DFT results

| Crystal | Symmetry | Case | Functional | Remark | Result | experiment |
|---|---|---|---|---|---|---|
| Ga4NPAs2 | I-4 | +2% biaxial strain parallel to (001) | GFN1-xTB (tight binding) | - | energy relative to the unstrained cell 4.920 meV/atom; mean in-plane stress, positive in tension 1.900 GPa | - |
| MoVSi2 | Cmmm | in the unit cell of TiVSi2 | LDA (VWN) | - | density of states at the Fermi level 0.830 states/eV per atom; mean Fermi velocity 4.687 10⁵ m/s | - |
| Sn5C4Ge | R3m | -1.5% biaxial strain in the (0001) plane | rev-vdW-DF2 | - | volume 18.1 Å³ per atom | - |
| TaW2Mo2 | Cm | +1.12% [010]/[100] shear strain | PBEsol | - | calculated band gap 0.00 eV | - |
| Zn6SeS2Te3 | P31m | +1.6% biaxial strain parallel to (0001) | PBEsol+D3 | - | volume 24.4 Å³ per atom | - |
| wurtzite AlN | P63mc | - | vdW-DF-C09 | without LO-TO splitting | top optical phonon 708 cm⁻¹ | AlN (F-43m): highest zone-centre phonon 646 cm⁻¹ (film, infrared spectroscopic ellipsometry) |
| LaYAl2O6 | I-42m | -0.5% biaxial strain parallel to (001) | LDA | - | calculated smallest direct gap 3.523 eV | - |
| NaInTe2 | I4/mcm | - | PBE | - | hole mass (harmonic mean over directions) 0.470 m_e | - |